Calculated properties

Q: What does r2SCAN give for ZnIn2Te4 (I-4)?
A: The computed bandgap is 1.36 eV.
Experimentally, ZnIn2Te4 (I-4) has a band gap of 1.4 eV (indirect, photoconductivity).

Task: estimate the r2SCAN0 result for alpha-Bi2O2(SeO3).
Answer: computed bandgap 5.28 eV

Task: estimate the r2SCAN0 result for cotunnite (PbCl2) (#62).
Answer: computed bandgap 5.81 eV
When it is measured, the band gap is 4.88 eV (orthorhombic, 298 K).

Q: What does G0W0@HSE06 give for rhombohedral K3B6O10Br (#160) (r2SCAN-optimized structure)?
A: The computed bandgap is 8.88 eV.

Task: estimate the CAM-B3LYP result for triclinic AgPd(IO3)3 (#2) (r2SCAN-optimized structure).
Answer: computed bandgap 6.56 eV

Task: estimate the r2SCAN0 result for orthorhombic ZnSeO3 (#61).
Answer: computed bandgap 6.96 eV

Q: What does HSE06 give for orthorhombic Sr2Bi2O5 (#62)?
A: The computed bandgap is 3.26 eV.

Task: estimate the B3LYP result for rock-salt PbSe (Fm-3m) (on the r2SCAN+rVV10 structure).
Answer: computed bandgap 1.21 eV
In the lab, it shows a band gap of 0.28 eV (direct).

Q: What does SCAN give for RuO2 (Pa-3)?
A: The computed bandgap is 0.00 eV.
In the lab, RuO2 (P42/mnm) shows a band gap of 0 eV (a metal, no gap).

Q: What does PBE+D3 give for triclinic Ag2Mo2O7?
A: The computed bandgap is 1.68 eV.
Measurements on Ag2Mo2O7 (P-1) find a band gap of 2.63 eV (diffuse reflectance).

Task: estimate the HSE06+D3 result for bixbyite In2O3 (#206).
Answer: computed bandgap 2.76 eV
Experiment gives it an optical gap of 3.7 eV (roughly, the onset of strong absorption, above a weak onset, at an unstated temperature).

Q: What does QSGW give for cubic Li2ZnGe (#216) (r2SCAN-optimized structure)?
A: The computed bandgap is 0.51 eV.

Task: estimate the HSEsol result for Ba2YTaO6 (Fm-3m).
Answer: computed bandgap 4.97 eV
Measurements on it find a band gap of 4.6 eV (powder, diffuse reflectance).

Task: estimate the PBE0 result for orthorhombic Re2O7 (#19) (remark: it relaxed far from the starting structure).
Answer: computed bandgap 5.16 eV

Q: What does evGW0 give for tetragonal TlS (#140) (at the r2SCAN+rVV10 geometry)?
A: The computed bandgap is 1.47 eV.
In experiments on it, the band gap is 0.9 eV.

Q: What does r2SCANh give for tetragonal La2O2Te (#139)?
A: The computed bandgap is 2.96 eV.

Task: estimate the r2SCANh result for orthorhombic Cs2Sb (#62) (at the r2SCAN+rVV10 geometry).
Answer: computed bandgap 1.04 eV

Q: What does DD-RSH-CAM with spin-orbit coupling give for γ-CsPbI3 (#62) (at the r2SCAN+rVV10 geometry)?
A: The computed bandgap is 1.74 eV.

Task: estimate the PBE0 result for CdSb (Pbca).
Answer: computed bandgap 1.08 eV
In the lab, CdSb (Pbca) shows a band gap of 0.5 eV.

Q: What does r2SCAN+rVV10 give for trigonal Rb3Sb2Br9 (#164)?
A: The computed bandgap is 1.97 eV.
Measurements on it find an optical gap of 2.48 eV.

Task: estimate the optB88-vdW result for H-form P4O10.
Answer: computed bandgap 5.48 eV
In the lab, P4O10 (amorphous) shows an optical gap of 8.6 eV (UV absorption edge).

Q: What does PBE0 give for monoclinic SnGeS3 (#14)?
A: The computed bandgap is 3.24 eV.
As measured, SnGeS3 (P21/c) has a band gap of 2.23 eV.

Q: What does G0W0@HSE06 give for rhombohedral B4C (r2SCAN-optimized structure)?
A: The computed bandgap is 2.86 eV.
When it is measured, the band gap is 2.09 eV (optical measurements).

Task: estimate the HSE06+D3 result for rock-salt RbF.
Answer: computed bandgap 7.77 eV
As measured, it has a band gap of 10.4 eV.

Q: What does LC-ωPBE give for monoclinic BaGa4Se7 (#7) (at the r2SCAN+rVV10 geometry)?
A: The computed bandgap is 7.18 eV.
Measurements on it find a band gap of 2.64 eV.

Q: What does QSGW give for scheelite-type SrMoO4 (#88) (r2SCAN-optimized structure)?
A: The computed bandgap is 7.34 eV.

Q: What does r2SCAN0 give for zircon-type LuPO4 (I41/amd)?
A: The computed bandgap is 9.38 eV.
Experiment gives it a band gap of 8.3 eV.

Q: What does revPBE+D3 give for 3R-ZrCl2 (R3m)?
A: The computed bandgap is 0.80 eV.

Q: What does PBE give for SrHI3O9 (P21/c)?
A: The computed bandgap is 3.21 eV.

Task: estimate the r2SCANh result for NdScO3 (Pnma) (remark: 4f levels left out).
Answer: computed bandgap 5.88 eV
Measurements on NdScO3 (Pnma) find a band gap of 5.52 eV (film, ellipsometry).

Q: What does PBE0 give for layered LiCoO2 (structure optimized with r2SCAN+U)?
A: The computed bandgap is 5.02 eV.

Task: estimate the G0W0@r2SCAN result for orthorhombic SrSn2Se4 (#43) (at the r2SCAN+rVV10 geometry) (remark: it relaxed far from the starting structure).
Answer: computed bandgap 2.22 eV